Computed values

Formula, Space group, System, Theory, Remark, Result, measured
palmierite-type Sr₃V₂O₈, -, +1.2% axial strain in the [0001] direction, GGA-PBEsol, doubtful, hole mass (harmonic mean over directions) 1.992 m_e, -
Li₃BiCo₂O₆, "C2/m, No. 12", -, PBE+U, -, largest spin moment on one atom 2.710 μB, -
rock-salt LiCl, Fm-3m, -, GGA-PBE, -, volume 17.3 Å³/atom, volume 17.00 Å³/atom (diffraction)
La₂ScAlO₆, "P4/mmm, No. 123", -, CHGNet 0.3.0 (machine-learned potential), -, volume 12.4 Å³/atom, -